Simulation summary

crystal; symmetry; case; method; average volume per atom [Å^3/atom]; experiment
monoclinic intermetallic Pd₄AuCuSn₄; Pm; -; r²SCAN; 18.9; -
Ti2N2O; C2/m; -; CHGNet 0.3.0 (machine-learned potential); 10.0; -
rhombohedral intermetallic Ba₂PtCu; R3m; -; GGA-PBEsol; 35.2; -
orthorhombic scandium gallium nitride Sc₅Ga₃N₈; Cmmm; -; PET-OMat-S (machine-learned potential); 11.0; -
Pu2C3-type Y₂C₃; -; uniaxial strain ∥ [110]: -2%; r²SCAN; 14.0; -
monoclinic intermetallic Mg₂Ru₂Ga₃; C2/m; -; GGA-PBEsol; 16.3; -
C20H16Br4FeS8Se8; P-1; -; r2SCAN+D3(BJ); 15.7; -
orthorhombic LaHfNO₂; Imma; under 2.5 GPa pressure; GGA-PBEsol; 13.4; -
W3GaC2; P63/mmc; -0.8% biaxial strain in the (0001) plane; GGA-PBEsol; 12.1; -
monoclinic gallium titanium oxide Ga₄TiO₈; C2/m; -; PET-OMat-S (machine-learned potential); 11.6; -
monoclinic vanadium indium oxide V₂InO₆; C2/m; -; r²SCAN; 11.4; -
Zr4Pt7Ge6; Im-3m; at 5 GPa; r²SCAN; 16.5; -
tetragonal yttrium copper carbide YCuC; P4₂/mmc; -; PET-OMat-S (machine-learned potential); 15.9; -
orthorhombic Cu₂CrSiSe₄; Pmn2₁; +1.2% (100) biaxial strain; GGA-PBEsol; 21.2; -
monoclinic barium strontium magnesium germanide Ba₄Sr₃MgGe₄; Pm; -; MACE-MPA-0+D3(BJ) (machine-learned potential); 33.1; -
rhombohedral Pb₄GeS₂Se₃; R3̄m; -; PET-OMat-S (machine-learned potential); 27.3; -
orthorhombic indium antimonide InSb; Pmna; -; SevenNet-0 (machine-learned potential); 29.1; InSb (F-43m): volume 34.12 Å³/atom (diffraction)
Mg5SnS4Te2; P3m1; -; MS0; 27.9; -
orthorhombic Sr₂ZnPBi; Cmc2₁; under 4 GPa pressure; PET-MAD-S 1.6 (machine-learned potential); 26.6; -
orthorhombic intermetallic Y₂Fe₂In; Cmmm; -0.8% (010) biaxial strain; SevenNet-l3i5 (machine-learned potential); 21.1; -
orthorhombic lutetium aluminum oxide Lu₃AlO₆; Cmc2₁; +2.4% (100) biaxial strain; PET-OMAD-S (machine-learned potential); 12.8; -
orthorhombic lithium tantalum oxide LiTaO₃; Pnma; under 12 GPa pressure; PET-OMat-S (machine-learned potential); 8.8; LiTaO3 (R3c) at ambient pressure: volume 10.56 Å³/atom (diffraction)
eta-AuSn₄; Ccce; -; GGA-PBEsol; 24.9; AuSn4 (Aea2): volume 24.84 Å³/atom (diffraction)
trigonal yttrium lutetium nitride YLuN₂; P3̄m1; -1.2% (0001) biaxial strain; r²SCAN; 13.8; -